First-principles data

When MgF2 (P42/mnm) is measured, the bulk modulus is 97.1 GPa (rutile, single crystal, 298 K, isothermal, pressure derivative fixed at 5.1, high-pressure X-ray diffraction). Calculations on rutile MgF2 (space group P42/mnm) with HSEsol yield a bulk modulus B_0 of 106 GPa.
With vdW-DF-cx, we obtain for Cs₂HgCl₄ (cesium mercury chloride) (space group Pnma) a bulk modulus B_0 of 10 GPa.
Measurements on Ba2YCu3O7 (Pmmm) find a bulk modulus of 70.8 GPa (295 K, bulk YBCO with microcracks). With vdW-DF3-opt2, we obtain for YBCO (Ba2YCu3O7) a bulk modulus B_0 of 125 GPa.
Experiment gives RbCaF3 (Pm-3m) a bulk modulus of 50.33 GPa (cubic perovskite, 298 K, adiabatic, from single-crystal elastic constants, ultrasonic pulse). Calculations on RbCaF₃ (rubidium calcium fluoride) (space group Pm3̄m) with r2SCAN yield a bulk modulus B_0 of 55 GPa.
Calculations on Nb₄AlC₃ MAX phase with rVV10 yield a bulk modulus B_0 of 210 GPa.
In experiments on Be2B (Fm-3m), the bulk modulus is 124 GPa (298 K, adiabatic). Calculations on antifluorite Be₂B (space group Fm3̄m) with revPBE+D3 yield a bulk modulus B_0 of 161 GPa.
In experiments on NaBr (Fm-3m), the bulk modulus is 19.6 GPa (298 K, compressibility). Calculations on B1 NaBr with MS2 yield a bulk modulus B_0 of 23 GPa.
Experiment gives ZnCr2O4 (Fd-3m) a bulk modulus of 183.1 GPa (spinel). Calculations on ZnCr₂O₄ (zinc chromium oxide) (space group Fd3̄m) with LDA yield a bulk modulus B_0 of 214 GPa.